1. NiPt$_{4}$Co$_{4}$ (space group I4/mmm): EAM (force field) (remark: without LO-TO splitting) highest Γ-point phonon frequency 250 cm⁻¹
2. FrRbK$_{2}$Cl$_{4}$ (space group P2/m): PET-MAD-S 1.6 (machine-learned potential) (remark: without LO-TO splitting) highest Γ-point phonon frequency 149 cm⁻¹
3. C2H3N (space group P21/c), at 6 GPa: r²SCAN+D3(BJ) (remark: without LO-TO splitting) highest Γ-point phonon frequency 3175 cm⁻¹; vs measured: C2H3N (P21/c) at ambient pressure: highest zone-centre phonon 3000 cm⁻¹ (81 K, infrared transmission)
4. Cu$_{4}$MoTi$_{5}$ (space group P4/mmm): PBEsol (remark: without LO-TO splitting) highest Γ-point phonon frequency 278 cm⁻¹
5. LiNi2IO6 (space group R3): PET-OMat-S (machine-learned potential) (remark: without LO-TO splitting) highest Γ-point phonon frequency 652 cm⁻¹
6. Fe$_{2}$NbZr$_{3}$ (space group P4/mmm): PBEsol (remark: without LO-TO splitting) highest Γ-point phonon frequency 252 cm⁻¹
7. ScNi2 (space group Fd-3m), at 5 GPa: PET-MAD-S 1.6 (machine-learned potential) (remark: without LO-TO splitting) highest Γ-point phonon frequency 355 cm⁻¹
8. C14H10N2 (space group P21/c), at 0.5 GPa: HSE06+D3(BJ) (remark: without LO-TO splitting) highest Γ-point phonon frequency 3619 cm⁻¹